Computed values

orthorhombic ordered InP0.5As0.5 (100) (Pmn2_1, orthorhombic), 8.6 Å film
functional: WC
IP: 5.1 eV

InAl2Sb3 (P3m1), (11-20) surface, 4.4 Å film
functional: DFT (LDA)
IP: 5.2 eV

rhombohedral lanthanum bismuth oxide LaBiO3 (R3c, rhombohedral), substitutional Ge impurity at the Bi site (GeBi), 1 in 6
functional: DFT-PBE
total magnetic moment per cell: 1 Bohr magnetons
highest spin moment of any atom: 0.350 Bohr magnetons

trigonal ordered Sn0.125Ge0.75Si0.125 (P3m1, trigonal), neutral Ge antisite on the Si site (GeSi), 32-atom cell, from the pure elements
functional: DFT (LDA)
remark: doubtful: it includes the strain energy of another functional's geometry
formation energy: -0.2 eV

trigonal In2 N1 P1 (11-20) (P3m1, trigonal), 7.6 Å film
functional: PBEsol+D3(BJ)
remark: doubtful: it includes the strain energy of another functional's geometry
surface formation energy: 0.8 J/m²

triclinic ordered Sn0.25Si0.25Ge0.5O2 (P-1, triclinic)
functional: DFT (LDA)
V/N: 9 Å3/atom

rhombohedral Sr-Pt-Zn-Ga compound SrPtZnGa (R3m, rhombohedral)
functional: DFT-PBEsol
elastic modulus C13: 25.33 GPa
elastic modulus C33: 85.76 GPa
elastic modulus C44: 15.69 GPa
VRH Poisson's ratio: 0.316
polycrystalline longitudinal sound velocity: 3.649 km/s
polycrystalline shear wave velocity: 1.892 km/s

hexagonal Mo1 S1 Te1 (P6_3mc, hexagonal), 2D form, 3 layers
functional: PBE+D3(BJ)
energy of cleavage: 0.9 J/m²

orthorhombic ordered LiTa0.5Nb0.5O3 (010) (Amm2, orthorhombic), 9.8 Å film
functional: HSE06@PBE
calculated energy gap: 5.1 eV

monoclinic C5 Ge5 Si1 Sn1 (Pm, monoclinic)
functional: DFT (r2SCAN)
mean Si NN distance: 1.976 Å
mean Sn NN distance: 2.093 Å

tetragonal iron selenide FeSe (P4/nmm, tetragonal), 2D form, 3 layers
functional: rev-vdW-DF2
remark: doubtful
energy of cleavage: 0.4 J/m²

ordered SnS1.5Se0.5, substitutional Zr impurity at the Sn site (ZrSn) (next to 5 S and 1 Se) in a sheet, 1 in 12
functional: DFT (r2SCAN)
E_vac − E_CBM: 5.5 eV

rhombohedral ordered In0.5Ga0.5P (R-3m, rhombohedral)
functional: DFT-PBE
heat of formation: 0.0 eV/atom

orthorhombic tungsten molybdenum silicide W2MoSi6 (C222, orthorhombic)
functional: HSEsol
calculated lowest direct bandgap: 1.015 eV

NiAl (R-3m), (10-10) surface, 5.5 Å film
functional: DFT-PBEsol
surface formation energy: 1.9 J/m²

tetragonal Mo-Fe-Ga compound MoFeGa (100) (I4mm, tetragonal), 5.7 Å film
functional: DFT-PBEsol
remark: doubtful
calculated energy gap: 0.0 eV

orthorhombic ordered W0.5Mo0.5 (Cmmm, orthorhombic), neutral W vacancy defect (VW), 32-atom cell, Mo-rich
functional: SevenNet-0 (machine-learned potential)
formation energy: 2.7 eV

rhombohedral MoS2, 2D form, 2 layers
functional: hybrid DFT (HSE06)
remark: doubtful
E_vac − E_CBM: 4.0 eV
measured: MoS2 (P63/mmc): electron affinity 4 eV

orthorhombic Pt-Cu-Al compound Pt3CuAl8 (Cmmm, orthorhombic)
functional: DFT-PBEsol
cell length a: 8.306 Å
cell parameter along the b axis: 11.74 Å
unit-cell edge length c: 4.142 Å

thortveitite (Sc2Si2O7) (C2/m, monoclinic)
functional: PET-OMat-S+D3(BJ) (machine-learned potential)
V/N: 12 Å3/atom
measured: volume 11.47 Å³/atom (diffraction)

orthorhombic B1 N1 (Fmm2, orthorhombic), 2D form, 3 layers
functional: rev-vdW-DF2
average electron effective mass: 0.43 m_e

CuCrTiS4 (Imma)
functional: DFT (r2SCAN)
heat of formation: -1.2 eV/atom

monoclinic gallium aluminum antimonide GaAl2Sb3 (010) (Cm, monoclinic), 19.6 Å film
functional: MACE-MPA-0 (machine-learned potential)
surface formation energy: 0.5 J/m²

rhombohedral ordered Sn0.5Ge0.5Se0.5Te0.5 (R3m, rhombohedral), substitutional Sb impurity at the Te site (SbTe), 1 in 7
functional: DFT-PBEsol
remark: doubtful
substitutional energy: 0.6 eV

BaPbSn2O6 (P4/mmm)
functional: DFT-PBE
V/N: 14 Å3/atom

rhombohedral magnesium zinc oxide MgZn5O6 (R3, rhombohedral), neutral Zn vacancy defect (VZn) (site 2 of 3), 24-atom cell
functional: DFT-PBEsol
remark: doubtful: the moment doesn't fit the electron count, so bands are partly filled on this k-mesh
total magnetic moment per cell: 1.767 Bohr magnetons
highest spin moment of any atom: 0.318 Bohr magnetons

monoclinic ordered In0.5Al0.5ScO3 (Cm, monoclinic)
functional: WC
remark: doubtful: it includes the strain energy of another functional's geometry
heat of formation: -2.9 eV/atom

wurtzite GaN (P6_3mc, hexagonal), substitutional As impurity at the N site (AsN), 1 in 18
functional: HSE06@PBE
calculated widest gap in the density of states around E_F: 2.336 eV
calculated E_LUMO − E_HOMO: 2.336 eV
measured: undoped GaN (hexagonal, P63mc): band gap 3.44 eV (298 K)

MgGeO3 (C2/m), (100) surface, 6.2 Å film
functional: revPBE
IP: 7.6 eV

nickel silicide NiSi, film, in (001) orientation,, about 9 Å thick, with Ru for the outermost Ni
functional: DFT-PBEsol
electron work function: 4.5 eV

rhombohedral ordered Ge0.5Si2.5N4 (R-3m, rhombohedral), neutral N vacancy defect (VN) (next to 4 Si), 28-atom cell, from the pure elements
functional: DFT-PBE
formation energy: 4.9 eV

cubic ordered In0.25Ga0.75Sb (P-43m, cubic)
functional: DFT (LDA)
mixing energy relative to InSb and GaSb in the F-43m structure: 14.11 meV atom⁻¹